Computed values

When a sheet of tetradymite-type Sb₂SeTe₂ (3L) is calculated with HSE06, the calculated direct band gap is 0.441 eV. As measured, bulk Sb2SeTe2 (R-3m) has a band gap of 0.34 eV (296 K, optical transmission). When a trigonal GaAlAsSb(112̄0) slab in P3m1 (8.3-Å-thick slab) is calculated with LDA, the mean distance to the closest neighbouring atom is 2.461 Å, the film thickness measured between the outermost atomic centers is 7.027 Å and the closest atom–atom distance is 2.397 Å. We ran SCAN on an orthorhombic Cd₂HgSTe₂(010) slab in Imm2 (6.7-Å-thick slab) (remark: doubtful: it includes the strain energy of another functional's geometry) and found that its surface energy γ is 0.26 J/m^2. When dhcp cobalt is calculated with PBEsol, the unit cell dimension a is 2.451 Å, the lattice constant c is 7.950 Å, the ρ is 9.461 g/cm3, the mean distance to the closest neighbouring atom is 2.440 Å and the closest atom–atom distance is 2.440 Å. Measurements on Co (α, hexagonal, P63/mmc) find a density of 8.9 g/cm³.